Computed values

[HSE06] (001)-oriented foordite SnNb2O6 surface, 11.1 Å film: electron affinity = 4.0 eV
[r2SCAN] Ga2Al3PAs4 (space group Imm2): ΔEf = -0.6 eV per atom
[r2SCAN] Ti5Ge3 (space group P63/mcm), Cd substituting for Ge, 1 in 12: DOS near EF (about ±0.4 eV) = 0.689 states/eV per atom
[HISS] (100)-oriented AgPS surface (space group Pnma), 17.7 Å film: calculated smallest direct gap = 1.462 eV
[LDA] (11-20)-oriented Ba2PtCu surface (space group R3m), 8.9 Å film: calculated band gap = 0.0 eV
[r2SCAN] Ba4Hf2ZrTiS12 (space group I4mm): electron band mass = 0.29 m_e
[r2SCAN+D3(BJ)] WSSe (space group Pnnm), Se_{W}⁰ center, 24-atom cell, from the pure elements: ΔEf = 5.9 eV
[r2SCAN+SOC] GaB2As2Sb (space group Cm), V_{As}⁰ center, 30-atom cell, from the pure elements (remark: doubtful: it includes the strain energy of another functional's geometry): ΔEf = 0.5 eV
[r2SCAN] BaMnP2S8 (space group P-3), Ti_{P} center, 1 in 6: lattice parameter a = 5.927 Å, c = 8.634 Å, mean dopant–neighbour distance over the 4 closest atoms = 2.254 Å, relative change in volume per atom = 1.170 %
[mBEEF] Co3Si (space group P63/mmc), Re substituting for Co, 1 in 18: DOS near EF (about ±0.4 eV) = 0.907 states/eV per atom
[PBEsol] (11-20)-oriented Ba2H3I surface (space group P-3m1), 4.4 Å film: VBM depth below vacuum = 4.4 eV
[LDA] TaWS2Se2 (space group Cm), two-dimensional structure, 1 layer (remark: doubtful): work function φ = 6.0 eV
[HSE06] Ca2Mg3Ir (space group P63/mmc): DOS near EF (about ±0.4 eV) = 0.492 states/eV per atom
[r2SCAN] hcp Al (space group P63/mmc), Li substituting for Al, 2.78% Li: lattice parameter a = 2.812 Å, c = 4.657 Å, mean dopant–neighbour distance over the 12 closest atoms = 2.822 Å, relative change in volume per atom = -0.052 %
[PBEsol+DMFT] Fe2Pt2Pd5 (space group C2/m), (010) surface, 3.8 Å film: max. long-lived d moment (PM state) = 3.030 Bohr magnetons, largest equal-time local magnetic moment of any d shell = 3.131 Bohr magnetons
[N12-SX] LiCl (space group F-43m), Pb substituting for Li, 1 in 27: calculated largest energy gap near the Fermi level = 4.211 eV, calculated HOMO-LUMO gap = 0.832 eV, net spin magnetic moment per cell = 1 Bohr magnetons, maximum site-projected spin moment = 0.323 Bohr magnetons; vs measured: undoped LiCl (Fm-3m): band gap 9.4 eV
[SOGGA] (001)-oriented AgF3 surface (space group Pnma), 8.4 Å film: work function φ = 8.5 eV
[r2SCAN] PdAu2In6 (space group Immm), (001) surface, 20.6 Å film: calculated band gap = 0.0 eV
[HSE12+SOC] (100)-oriented Y2IrNi surface (space group P2_1/m), 15.6 Å film: work function φ = 2.8 eV
[PBEsol] Ir2CoAl4 (space group R-3m), neutral Al vacancy (11-fold site), 28-atom cell, from the pure elements: ΔEf = 3.7 eV
[LDA] In2Al4As3Sb3 (space group P3m1), Ge_{As} center (site 1 of 3), 1 in 9: calculated largest energy gap near the Fermi level = 0.280 eV, calculated HOMO-LUMO gap = 0.000 eV
[r2SCAN] Co2Cu5 (space group R-3m): lattice parameter a = 2.505 Å, c = 43.40 Å, ρ = 9.199 g/cm³, average distance from each atom to its closest neighbor = 2.480 Å, minimum nearest-neighbour distance = 2.416 Å
[r2SCAN] AgAlTe2 (space group I-42d): lattice parameter a = 6.374 Å, c = 12.10 Å; vs measured: a = 6.3 Å (chalcopyrite, 300 K)
[r2SCAN] Ta3Nb3W4Mo2 (space group I4/mmm): DOS near EF (about ±0.4 eV) = 0.732 states/eV per atom, Ta3W2Mo–Nb3W2Mo mixing energy (P4/mmm endmembers as reference) = 0.019 meV/atom
[LDA] MnIr5 (space group Cmmm): net magnetization = 0.3 μB/atom
[RS-DDH] Al4CO4 (space group Cmc21), Ge substituting for O (site 2 of 3), 1 in 16: calculated HOMO-LUMO gap = 1.498 eV
[GAM] Mg2RhGa (space group P63/mmc), Al substituting for Ga, 1 in 8 (remark: doubtful: it includes the strain energy of another functional's geometry): substitution energy E_sub = 0.5 eV
[HSE06] (010)-oriented Ga4AlP4Sb surface (space group Cm), 3.9 Å film: average distance from each atom to its closest neighbor = 2.322 Å, z_max − z_min of the slab's atomic positions = 3.374 Å, minimum nearest-neighbour distance = 2.285 Å
[SevenNet-0 (machine-learned potential)] (11-20)-oriented Cs2Rb2HgBi2 surface (space group R-3m), 9.5 Å film: surface energy per unit area = 0.1 J/m²
[WC] (100)-oriented NaAuI3 surface (space group C2/m), 11.0 Å film: electron affinity = 5.2 eV
[r2SCAN] TiIrGe (space group Pnma), neutral Ti vacancy, 24-atom cell: avg. 1NN radial relaxation around the defect (+ outward, − inward) = -0.050 Å, greatest distance moved by any host atom = 0.304 Å
[LDA+U] CuAuF5 (space group C2/c), Cl_{F} center (next to 1 Au), 1 in 20: net spin magnetic moment per cell = 4 Bohr magnetons, maximum site-projected spin moment = 0.731 Bohr magnetons